DFT results

PET-OMAD-S (machine-learned potential) run on Zn5STe4 (Imm2) finished: lowest zone-centre optic mode frequency (negative when imaginary) = 43.16 cm^-1
r²SCAN run on rutile SnO2, +2% (100) biaxial strain finished: calculated VBM–CBM gap = 1.54 eV [expt.: unstrained SnO2 (P42/mnm): band gap 3.6 eV (300 K, optical)]
MACE-MPA-0 (machine-learned potential) run on ZrNbGe2Sb2 (P4mm), -1% (001) biaxial strain (remark: without LO-TO splitting) finished: highest-frequency Γ mode without LO–TO splitting = 241 cm^-1
r2SCAN+rVV10 run on Hf2TiSe6 (R-3) finished: calculated smallest direct gap = 0.835 eV
PBEsol+DMFT run on LiRuIn2 (Fm-3m) finished: maximum dynamically screened moment of a d shell in the paramagnetic state = 0.127 Bohr magnetons, largest instantaneous d-electron local moment = 1.435 Bohr magnetons, quasiparticle mass enhancement = 1.158
optB88-vdW run on Sb2Al3P5 (I-4m2), under 3 GPa pressure finished: mean density of states in a window of roughly ±0.2 eV centred on E_F = 0.154 states/eV per atom
GGA-PBEsol run on LiRuCl6 (R-3) (remark: not the ground state) finished: single-crystal elastic constant C44 = 10.95 GPa, largest local magnetic moment (spin contribution) = 1.544 Bohr magnetons, ν (Hill average) = 0.240, isotropic aggregate V_P = 3.198 km/s, shear sound speed (polycrystalline) = 1.870 km/s, Θ_D (elastic) = 222.7 K
GGA-PBEsol run on ScBiO3 (Cc) finished: length of lattice vector a = 9.827 Å, b lattice parameter = 5.782 Å, lattice constant c = 10.01 Å, calculated density = 7.440 g/cc, average nearest-neighbor distance = 2.103 Å, conventional unit-cell parameter β = 108.5 degrees
GGA-PBEsol run on Y3TaN4 (Cmmm), lattice parameters set to Sc3TaN4 values finished: electron-phonon coupling parameter = 0.368, electron mean free path (EMFP) at 300 K = 13.86 nm
PET-OMat-S (machine-learned potential) run on LaYCuZn (F-43m) (remark: without LO-TO splitting) finished: highest-frequency Γ mode without LO–TO splitting = 131 cm^-1
r2SCAN+SOC run on InGa5AlP7 (R3m) finished: volume = 21.0 Å³/atom
HSE run on CsAgPo (P4/nmm), +1% (001) biaxial strain finished: volume = 39.2 Å³/atom
r²SCAN run on W3Fe5 (P4/mmm), under 1.5 GPa pressure finished: mean density of states in a window of roughly ±0.2 eV centred on E_F = 0.517 states/eV per atom, spin polarization P close to the Fermi level = 14.53 %, largest local magnetic moment (spin contribution) = 2.459 Bohr magnetons
HSE run on ScBa2TaO6 (Amm2) finished: calculated smallest direct gap = 3.015 eV [expt.: ScBa2TaO6 (Fm-3m): band gap 4.66 eV (powder, diffuse reflectance)]
MACE-MPA-0 (machine-learned potential) run on η-Ti3N2, under 15 GPa pressure finished: volume = 10.6 Å³/atom
GGA-PBEsol run on fluorite-type CoSi2 (Fm-3m), -3% uniaxial strain along [111], other dimensions held finished: phonon resistivity ρ_ph perpendicular to c at T = 300 K = 8.630 μΩ-cm, phonon-limited electrical resistivity ρ_c at 300 K = 8.496 μΩ-cm, electron-phonon coupling parameter = 0.375, electron mean free path (EMFP) at 300 K = 11.29 nm [expt.: unstrained CoSi2 (Fm-3m): resistivity 15 μΩ cm (single crystal, 298 K, high residual resistivity from defects)]
r²SCAN run on MgAu3B (Pm-3m) finished: mean density of states in a window of roughly ±0.2 eV centred on E_F = 0.280 states/eV per atom, orientationally averaged unscreened plasma frequency = 6.320 eV, directionally averaged resistivity–mean free path product = 12.32 10⁻¹⁶ Ω m²
DFT-LDA run on Sr2La2Ag2SeS5 (Cm) (remark: doubtful: it includes the strain energy of another functional's geometry) finished: excess enthalpy over a mechanical mixture of C2/m SrLaAgSe3 and C2/m SrLaAgS3 = 11.58 meV atom⁻¹
GGA-PBEsol run on Sr4Sb2O (I4mm), uniaxially strained by -1% along [001] (remark: doubtful) finished: longest O bond length in the first coordination shell = 2.732 Å
HISS+SOC run on LaYZnGa (Imm2) finished: volume = 25.0 Å³/atom
r²SCAN run on YGaAl2N4 (Pmm2) finished: calculated VBM–CBM gap = 2.28 eV
GGA-PBEsol run on YSeF (P-6m2) finished: formation energy = -2.92 eV atom⁻¹
BLYP run on Zr2VCN2 (Cm) (remark: doubtful: it includes the strain energy of another functional's geometry) finished: formation energy = -0.98 eV atom⁻¹
GGA-PBEsol run on CdBe2S2Se (Imm2) finished: volume = 17.9 Å³/atom
GGA-PBEsol run on SrCaN12 (F222) finished: ε_s = 7.1
GGA-PBEsol run on HgP2 (Pna2_1) (remark: without LO-TO splitting) finished: highest-frequency Γ mode without LO–TO splitting = 457 cm^-1
HSE run on MgBeZn2Se4 (R3m) finished: lowest zone-centre optic mode frequency (negative when imaginary) = 43.87 cm^-1
DFT-LDA run on FeZn2Cu (P4/mmm) finished: magnetic moment = 0.53 μB per atom
GGA-PBEsol run on Ga2AlBSb4 (I-42m) finished: electron band mass = 0.24 m₀
rVV10 run on ZrPt2S2Se4 (C2/m) (remark: without LO-TO splitting) finished: highest-frequency Γ mode without LO–TO splitting = 315 cm^-1
GGA-PBEsol run on CeIr (P6_3/mmc) finished: Θ_D (elastic) = 194.0 K
GGA-PBEsol run on Ti3Mo2Zn (Cmmm) finished: lowest zone-centre optic mode frequency (negative when imaginary) = 126.4 cm^-1, electron-phonon coupling parameter = 0.568, electron mean free path (EMFP) at 300 K = 3.855 nm